r2SCAN gives Fe4Ti2O9 (Cc) a max. atomic spin moment m_s of 4.000 Bohr magnetons.
PBE+U gives Ag3Gd2RbTe5 (Cmcm) a max. atomic spin moment m_s of 6.890 Bohr magnetons.
WC predicts that RuLaBa2O6 (P-1) (+1% uniaxial strain along [100]) has a max. atomic spin moment m_s of 1.861 Bohr magnetons. In the lab, unstrained RuLaBa2O6 (P-1) shows an ordered moment of 1.96 μB (powder, for Ru, neutron diffraction).
PBE+U gives Cr4Sb2O9 (Pbam) a max. atomic spin moment m_s of 3.080 Bohr magnetons.
PBE predicts that MnLiF3 (P6_322) (remark: not the ground state) has a max. atomic spin moment m_s of 4.591 Bohr magnetons and an E − E(Pccn) of 6.67 meV atom⁻¹.
PBE gives NbTi3O8 (C2/m) (+1.2% biaxial strain in the (001) plane) a max. atomic spin moment m_s of 0.182 Bohr magnetons, a ΔE vs. the undeformed cell of 2.633 meV atom⁻¹ and an average in-plane normal stress (+ tensile, − compressive) of 3.482 GPa.
revPBE+U gives KEuPd5Cu5 (Cmm2) a max. atomic spin moment m_s of 6.898 Bohr magnetons.
PBE predicts that MnPb4S2Te3 (C2/m) (+3% biaxial strain in the (001) plane) has a max. atomic spin moment m_s of 4.687 Bohr magnetons.